[DFT (r2SCAN)] BaMgH4 [Cmcm]: theoretical widest gap near the Fermi level = 2.819 eV, theoretical gap between filled and empty levels = 2.819 eV
[HSE06+D3(BJ)] ordered W₀.₂₅Mo₀.₇₅Se₁.₇₅Te₀.₂₅ [Pm], Hᵢ⁰, periodic cell with 24 atoms: theoretical widest gap near the Fermi level = 0.932 eV, theoretical gap between filled and empty levels = 0.000 eV
[WC] M-type LuTaO₄ [C2/c], Cd_Ta, with 25% cadmium: theoretical widest gap near the Fermi level = 3.500 eV, theoretical gap between filled and empty levels = 0.000 eV
[DD-r2SCANH] ZnSiN2 [I-42d], Mg substituting for Zn, 1 in 10: theoretical widest gap near the Fermi level = 5.318 eV, theoretical gap between filled and empty levels = 5.318 eV
[r2SCAN+rVV10] InAsS4 [I-4]: theoretical widest gap near the Fermi level = 2.249 eV, theoretical gap between filled and empty levels = 2.249 eV
[r2SCAN50] RbK₂Cu₃As₂ [R-3m], P_As, 1 of 8 replaced: theoretical widest gap near the Fermi level = 4.322 eV, theoretical gap between filled and empty levels = 4.322 eV
[hybrid DFT (HSE06)] ordered Cd₀.₃₇₅Zn₀.₆₂₅Te [Pmm2]: theoretical widest gap near the Fermi level = 1.798 eV, theoretical gap between filled and empty levels = 1.798 eV
[DFT (r2SCAN)] Ag₂CdSnS₄ [Pmn2₁]: theoretical widest gap near the Fermi level = 0.740 eV, theoretical gap between filled and empty levels = 0.740 eV
[hybrid DFT (HSE06)] Cu2ZnSnS4 [I-42m], Na substituting for Zn, 1 in 4: theoretical widest gap near the Fermi level = 1.256 eV, theoretical gap between filled and empty levels = 0.000 eV
[HSE06@PBE] wurtzite AlAs [P63mc]: theoretical widest gap near the Fermi level = 2.426 eV, theoretical gap between filled and empty levels = 2.426 eV [experiment: AlAs (F-43m): band gap = 2.16 eV (298 K)]
[HISS] 8H-ZnS [P63mc], Hg substituting for Zn (site 2 of 4), 12.5% Hg: theoretical widest gap near the Fermi level = 2.541 eV, theoretical gap between filled and empty levels = 2.541 eV [experiment: undoped ZnS (8H, P63mc): band gap = 3.83 eV]
[HISS] wurtzite-kesterite Cu₂ZnSiS₄: theoretical widest gap near the Fermi level = 3.675 eV, theoretical gap between filled and empty levels = 3.675 eV [experiment: Cu2ZnSiS4 (wurtz-stannite, Pmn21): band gap = 2.97 eV (300 K, indirect)]
[DFT (r2SCAN)] SrCuSeF [P4/nmm], Na_Sr, with 25% sodium: theoretical widest gap near the Fermi level = 1.830 eV, theoretical gap between filled and empty levels = 0.000 eV [experiment: SrCuSeF (P4/nmm): optical gap = 2.8 eV (at an unstated temperature, by optical transmission, on a film)]
[hybrid DFT (HSE06)] Na4MgGe2Se6 [C2], K substituting for Na (site 4 of 4), 1 in 8: theoretical widest gap near the Fermi level = 2.775 eV, theoretical gap between filled and empty levels = 2.775 eV [experiment: undoped Na4MgGe2Se6 (C2): band gap = 2.53 eV]
[MS2] Al₈GaB₁₅P₂₄ [P3m1]: theoretical widest gap near the Fermi level = 0.583 eV, theoretical gap between filled and empty levels = 0.583 eV
[DFT-LDA] MoSTe [P-6m2], neutral S vacancy, 54-atom cell (remark: doubtful): theoretical widest gap near the Fermi level = 0.221 eV
[HLE16] CdO [Pmmn], neutral O vacancy (site 1 of 2), 24-atom cell: theoretical widest gap near the Fermi level = 1.270 eV, theoretical gap between filled and empty levels = 1.270 eV [experiment: undoped CdO (Fm-3m): band gap = 0.8 eV]
[hybrid DFT (HSE06)] GeSi₂ [Amm2], Ga_Ge (next to 1 Ge and 3 Si), 1 of 12 replaced: theoretical widest gap near the Fermi level = 0.389 eV, theoretical gap between filled and empty levels = 0.000 eV
[HISS] TiSn₄S₅Se₅, ultrathin sheet: theoretical widest gap near the Fermi level = 1.326 eV, theoretical gap between filled and empty levels = 1.326 eV
[DFT (PBEsol)] GaB₄P₄Sb [I-4], Ga_Sb⁰, periodic cell with 40 atoms: theoretical widest gap near the Fermi level = 0.726 eV, theoretical gap between filled and empty levels = 0.000 eV
[hybrid DFT (HSE06)] BaMgF₄ [Cmc2₁], Cl_F (site 3 of 4), with 6.25% chlorine: theoretical widest gap near the Fermi level = 7.807 eV, theoretical gap between filled and empty levels = 7.807 eV [experiment: undoped BaMgF4 (Cmc21): optical gap = 9.5 eV (absorption onset from transmission and excitation spectra)]
[hybrid DFT (HSE06)] SrB₂S₄ [R-3], As_S (2-fold site), 1 of 24 replaced: theoretical widest gap near the Fermi level = 1.649 eV, theoretical gap between filled and empty levels = 1.393 eV, net spin moment of the cell = 1 μB, largest spin moment on one atom = 0.328 μB
[TPSSh] Y₂Sc₂GaN₅ [R3m]: theoretical widest gap near the Fermi level = 1.020 eV, theoretical gap between filled and empty levels = 1.020 eV
[hybrid DFT (HSE06)] Ti4Pt4GeSi3 [R3m], neutral Pt-on-Ti antisite (site 1 of 4), 36-atom cell (remark: doubtful): theoretical widest gap near the Fermi level = 0.606 eV